Computed values

Crystal; Space group; Case; experiment; Functional; Remark; Result
tetragonal Ti4Nb3Al9; P4/mmm, tetragonal; -3% biaxial strain in the (001) plane, other dimensions held; -; DFT-PBEsol; -; "average nearest-neighbor distance 2.715 Å; minimum first-shell coordination distance d_min of Ti 2.715 Å; longest Ti–neighbour distance in the first coordination sphere 2.799 Å"
CoAs; P63/mmc; -; -; DFT (LDA); -; "average DOS within approximately ±0.2 eV of the Fermi level 0.645 states/eV per atom; average electron speed at the Fermi level 4.797 10⁵ m/s"
A-type Y2O3; P-3m1, trigonal; +1% biaxial strain in the (0001) plane, other dimensions held; unstrained Y2O3 (Ia-3): band gap 5.6 eV (approximate value); DFT-PBEsol; -; computed direct band gap 4.194 eV
Ba2BiTaO6; P4/mmm; -; Ba2BiTaO6 (R-3): band gap 3.2 eV (film, 40 nm, optical absorption); DFT-PBE; -; computed electronic band gap 0.00 eV
rhombohedral Sb; R-3m; +2% biaxial strain in the (0001) plane, other dimensions held; -; CHGNet 0.3.0 (machine-learned potential); -; "ΔE vs. the undeformed cell 0.774 meV per atom; average in-plane stress (σ_xx + σ_yy)/2 (tensile > 0) -0.199 GPa"
orthorhombic CaAg; Cmcm, orthorhombic; -0.5% biaxial strain in the (001) plane; unstrained CaAg (Cmcm): volume 27.05 Å³/atom (diffraction); DFT-r2SCAN; -; cell volume per atom 26.7 Å³/atom
Zr2TaNbN4; Pmm2; +2% biaxial strain in the (001) plane; -; r²SCAN+rVV10; -; average DOS within approximately ±0.2 eV of the Fermi level 0.320 states/eV per atom
In; I4/mmm; -; C11 45.2 GPa (tetragonal, single crystal), C12 40.1 GPa (body-centered tetragonal, single crystal, 298 K, adiabatic), C13 41 GPa (tetragonal, In type), C33 44.9 GPa (tetragonal, single crystal); PBE+D3(BJ); -; "average DOS within approximately ±0.2 eV of the Fermi level 0.454 states/eV per atom; average electron speed at the Fermi level 14.88 10⁵ m/s; C11 48.83 GPa; C12 34.81 GPa; C13 38.70 GPa; C33 45.34 GPa"
hexagonal TaTiN2; P-6, hexagonal; -; -; DFT (LDA); doubtful: it includes the strain energy of another functional's geometry; enthalpy of formation -1.72 eV per atom
monoclinic MgSiO3; C2/m, monoclinic; -; MgSiO3 (enstatite, Pbca): band gap 8.8 eV (300 K, normal-incidence specular reflectance); GLLB-SC; -; computed direct band gap 8.365 eV
hexagonal InGa3C3; P-6m2, hexagonal; -; -; DFT-PBE; -; average DOS within approximately ±0.2 eV of the Fermi level 0.282 states/eV per atom
cubic AgCl; F-43m, cubic; +2% uniaxial strain along [110]; unstrained AgCl (Fm-3m): highest zone-centre phonon 119 cm⁻¹ (25 K, far-infrared reflection); DFT-PBE; without LO-TO splitting; highest Γ-point phonon frequency 125 cm^-1
rhombohedral PbSnCSe; R3m, rhombohedral; -; -; DFT (LDA); -; conduction-band effective mass 0.32 m_0
hexagonal Cr3Co3Ir2; P-6m2, hexagonal; +0.8% biaxial strain in the (0001) plane; -; DFT (LDA); -; ε_zz (z normal to the (0001) plane) -0.505 %
monoclinic ordered PtS0.5Se1.5; Pm, monoclinic; Pm order with 33% unlike pairs; -; rVV10; doubtful: it includes the strain energy of another functional's geometry; energy relative to the ordered P2/m structure 2.209 meV per atom
Ru2CuAl; Pmn21; +3% biaxial strain in the (001) plane; -; PET-OMAD-S (machine-learned potential); -; "ΔE vs. the undeformed cell 21.53 meV per atom; average in-plane stress (σ_xx + σ_yy)/2 (tensile > 0) 9.269 GPa"
tetragonal CuTaCo2; P4/mmm, tetragonal; -; -; EAM (force field); doubtful: it relaxed to a cell whose proportions differ from the given one's by over 8%; lowest zone-center optical phonon frequency (negative if imaginary) 135.2 cm^-1
cubic MgAuN; F-43m, cubic; -; -; PET-OMat-S (machine-learned potential); -; lowest zone-center optical phonon frequency (negative if imaginary) -240.5 cm^-1
wurtzite GaN; P63mc; +0.5% uniaxial strain along [11-20]; unstrained GaN (P63mc): static permittivity 9 (300 K); DFT-PBEsol; -; static dielectric constant ε_0 10.5
rhombohedral CuSnF6; R-3, rhombohedral; -; -; DFT-PBEsol; -; "average DOS within approximately ±0.2 eV of the Fermi level 0.523 states/eV per atom; degree of spin polarisation around E_F -100 %; largest on-site spin moment 0.773 Bohr magnetons"
In5GaSe6; -; nanosheet, +1.2% biaxial strain in its plane; -; rVV10; -; electron affinity 4.84 eV
WMoS2Se2; P3m1; +2% biaxial strain in the (0001) plane; WMoS2Se2 (alloy, P63/mmc): optical gap 1.74 eV (nanostructure, UV-Vis absorbance); optB88-vdW; doubtful: the gap is so narrow that the bands may be crossed or inverted; computed electronic band gap 0.06 eV
trigonal AlGa2Sb3; P3m1, trigonal; -; -; DFT-PBEsol; -; bulk elastic modulus 52 GPa
TiOCl; -; nanosheet; -; DFT-PBEsol; -; "average nearest-neighbor distance 2.125 Å; vertical distance between the top and bottom atoms 4.918 Å; lattice parameter a 3.214 Å; b lattice parameter 3.977 Å; mean bond length between the Ti site and its 4 nearest neighbours 2.025 Å"
hexagonal PtAu; P-6m2, hexagonal; -; -; PET-MAD-S 1.6 (machine-learned potential); -; bulk elastic modulus 175 GPa
Zr2VRu3Si3; Amm2; -1.2% biaxial strain in the (001) plane; -; DFT-PBE; -; net spin moment 0.11 μB/atom
tetragonal ordered Sn0.3Si0.7; I-4m2, tetragonal; -; -; LAK; -; average DOS within approximately ±0.2 eV of the Fermi level 0.084 states/eV per atom
In4TeSeS2; -; nanosheet; -; DFT-r2SCAN; -; conduction-band effective mass 0.23 m_0
TiNbRu4NiAl3; Amm2; -; -; DFT-PBEsol; -; "ρ 8.314 g cm⁻³; average nearest-neighbor distance 2.550 Å; lattice parameter a 3.082 Å; b lattice parameter 4.240 Å; lattice parameter c 20.93 Å; mean bond length between the Ni site and its 14 nearest neighbours 2.779 Å"
tetragonal NaScSn2O6; I-42m, tetragonal; -; -; DFT-PBEsol; -; computed direct band gap 1.504 eV
tetragonal BaO2; I4/mmm; -1.5% uniaxial strain along [110]; -; DFT-PBE; -; conduction-band effective mass 0.59 m_0
Pt3PdGeSi3; Pm; +2% uniaxial strain along [100], other dimensions held; -; DFT-PBE; -; average DOS within approximately ±0.2 eV of the Fermi level 0.239 states/eV per atom